Task: estimate the HSE12s+SOC result for tetragonal TlBa2SbO6 [I4/m, #87].
Answer: calculated smallest direct gap 1.865 eV

Q: What does r2SCANh give for huanzalaite (magnesium wolframate) (-1% biaxial strain parallel to (001))?
A: The calculated smallest direct gap is 4.827 eV.
In the lab, unstrained MgWO4 (P2/c) shows a band gap of 4.95 eV (77 K, excitation threshold of thermally stimulated luminescence).

Q: What does HSE06 give for orthorhombic Al2B4N3P3 [C222, #21] (-1.5% uniaxial deformation along [100])?
A: The calculated smallest direct gap is 1.346 eV.

Q: What does DD-RSH-CAM give for tetragonal AlInAg2Se4 [I-4, #82]?
A: The calculated smallest direct gap is 2.001 eV.

Q: What does HSE06 give for LiNbO3-type lithium metatantalate (+3% uniaxial deformation along [0001])?
A: The calculated smallest direct gap is 4.854 eV.
As measured, unstrained LiTaO3 (R3c) has a smallest direct gap of 4.9 eV (298 K).

Task: estimate the HSE06 result for rhombohedral Mo2BaK2O8 [R-3m, #166] (under uniaxial strain of +2% in the [1-100] direction, other dimensions fixed).
Answer: calculated smallest direct gap 6.124 eV

Q: What does rSCAN give for tetragonal Zn3CdS4 [P-4m2, #115]?
A: The calculated smallest direct gap is 2.156 eV.
In the lab, Cd0.25Zn0.75S (alloy, P63mc) shows a band gap of 3.2 eV (film, optical absorption).

Task: estimate the TASK result for cubic PtK2 [Fm-3m, #225].
Answer: calculated smallest direct gap 2.456 eV